Simulation summary

Within r2SCANh, Bi4GeTe7 (P-3m1) (on the r2SCAN+rVV10 structure) is found to have a calculated band gap of 1.12 eV. When Bi4GeTe7 (P-3m1) is measured, the band gap is 0.17 eV (layered, alternating Bi2Te3 quintuple and GeBi2Te4 septuple layers, PbBi4Te7 type, single crystal, 23 K, ARPES).
Within LDA, orthorhombic arsenic pentoxide is found to have a calculated band gap of 2.10 eV.
Within B3LYP, YAlO3 (Pnma) is found to have a calculated band gap of 7.73 eV.
Within revPBE, alpha-beryllium oxide is found to have a calculated band gap of 7.32 eV. In experiments on it, the band gap is 10.6 eV (wurtzite).
Na2CdGe2Se6 (Cc) was studied in revTPSS, where its calculated band gap equals 1.67 eV.
SmCrO3 (samarium chromite) (Pnma) was studied in PBE0 (remark: 4f levels left out), where its calculated band gap equals 5.19 eV.
Within optB88-vdW, rhombohedral antimony triiodide is found to have a calculated band gap of 1.97 eV. As measured, it has a band gap of 2.1 eV (single crystal, 295 K, optical absorption).
Within mBJ, Bi2Ba3TeO9 (P-3c1) (on the r2SCAN structure) is found to have a calculated band gap of 3.01 eV.
CaSiN2 (calcium silicon nitride) (Pbca) (on the r2SCAN structure) was studied in TASK, where its calculated band gap equals 4.93 eV. In the lab, CaSiN2 (Pbca) shows an optical gap of 4.5 eV (at an unstated temperature, by diffuse reflectance).
Within r²SCAN, KAsSe2 (Cc) is found to have a calculated band gap of 1.85 eV.
Within PBE0, zircon-type yttrium orthovanadate is found to have a calculated band gap of 5.36 eV. When it is measured, the band gap is 3.8 eV.
rock salt calcium selenide was studied in HSE06, where its calculated band gap equals 3.01 eV. Measurements on it find a band gap of 3.85 eV (NaCl structure, 2 K, indirect, X-Gamma).
chalcopyrite zinc tin arsenide (I-42d) (on the r2SCAN+rVV10 structure) was studied in HSE06, where its calculated band gap equals 0.74 eV. Measurements on it find a band gap of 0.7 eV (polycrystal, thermal gap from Arrhenius slope of high-temperature conductivity).
WCeO4Cl (Pc) was studied in PBE0, where its calculated band gap equals 3.85 eV.
Within HSE06, hexagonal perovskite Nb4Ba5O15 (on the r2SCAN structure) is found to have a calculated band gap of 4.14 eV. In the lab, it shows a band gap of 3.59 eV (powder, UV-vis diffuse reflectance).
Within rev-vdW-DF2, Zn3As2 (zinc arsenide) (P42/nmc) is found to have a calculated band gap of 0.00 eV. In the lab, Zn3As2 (α) shows a band gap of 0.93 eV (298 K).
K2B4O7 (potassium tetraborate) (P-1) was studied in r2SCANh, where its calculated band gap equals 6.38 eV.
InN (indium nitride) was studied in B3LYP, where its calculated band gap equals 0.87 eV. Experiment gives it a band gap of 0.7 eV (wurtzite, 298 K, approximate).
Within r2SCAN+D4, BiRbGeS4 (P21/c) is found to have a calculated band gap of 2.18 eV. As measured, BiRbGeS4 (monoclinic) has a band gap of 2.23 eV.
Within PBE0, wurtzite-stannite CdLi2GeS4 (on the r2SCAN structure) is found to have a calculated band gap of 4.15 eV. Measurements on CdLi2GeS4 (Pmn21) find a band gap of 3.1 eV.
Within HSEsol, HgCr2S4 (Fd-3m) is found to have a calculated band gap of 0.86 eV. Measurements on HgCr2S4 (Fd-3m) find an optical gap of 1.4 eV (optical absorption edge).
rock salt lead telluride (on the r2SCAN+rVV10 structure) was studied in r2SCANh, where its calculated band gap equals 1.38 eV. In experiments on PbTe (Fm-3m), the band gap is 0.31 eV (direct).
rock salt silver fluoride (Fm-3m) was studied in r2SCANh, where its calculated band gap equals 0.93 eV. When AgF (Fm-3m) is measured, the band gap is 2.8 eV (rocksalt, indirect).
Within PBE, zinc blende magnesium sulfide is found to have a calculated band gap of 3.38 eV.
Zn2MoO4(SeO3) (P21) (on the r2SCAN structure) was studied in evGW0, where its calculated band gap equals 6.68 eV.
Fe4O5 (Cmcm) was studied in LAK, where its calculated band gap equals 0.00 eV.
Within G₀W₀@HSE06, vacancy-ordered double perovskite cesium tin(IV) iodide (on the r2SCAN+rVV10 structure) is found to have a calculated band gap of 1.77 eV.
cubic potassium tantalate (on the r2SCAN structure) was studied in HSE06 with spin-orbit coupling, where its calculated band gap equals 3.44 eV. In experiments on KTaO3 (Pm-3m), the band gap is 3.5 eV (perovskite, approximate).
alpha-beryllium hydride (Ibam) was studied in optB86b-vdW, where its calculated band gap equals 5.45 eV.
TaTl3S4 (I-43m) was studied in HSE06, where its calculated band gap equals 3.30 eV. In experiments on it, the band gap is 2.7 eV (optical absorption edge).
Within HSEsol, orthorhombic palladium disulfide is found to have a calculated band gap of 1.26 eV. When PdS2 (Pbca) is measured, the band gap is 0.7 eV.
Cu2CsI3 (Cmcm) was studied in vdW-DF3-opt2, where its calculated band gap equals 1.80 eV.